First-principles data

CdBa2O3 (I4/mmm) | TASK | mean electron effective mass: 0.50 m_e
ordered In0.4Ga0.6P0.8As0.2 (Cm), -1% [100] uniaxial strain | hybrid DFT (HSE06) | calculated band gap: 1.75 eV
Cu7Ag2 (P-31m) | DFT (r2SCAN) | bulk modulus: 144 GPa
ordered Ga0.5Al0.5P (P3m1) | DFT (LDA) | volume: 20.1 Å³/atom
ordered SrIn0.75Al0.25 (Pmm2), [100], [001] shear strain component = +3.6% | BEEF-vdW | density of states within about 0.2 eV of the Fermi level: 0.570 states/eV per atom | energy relative to the unstrained cell: 1.339 meV/atom | shear stress: 0.330 GPa
ordered YSc0.5Ga0.5N2 (Pmmm) | hybrid DFT (HSE06) | calculated band gap: 1.54 eV
4H-ZnS (P63mc), started as P63mc | PET-OMat-S (machine-learned potential) | volume: 20.2 Å³/atom; vs measured: volume 19.81 Å³/atom (4-layer polytype, diffraction)
Cu2USr2S5 (C2/m), +2% [001] uniaxial strain | HISS | calculated band gap: 1.72 eV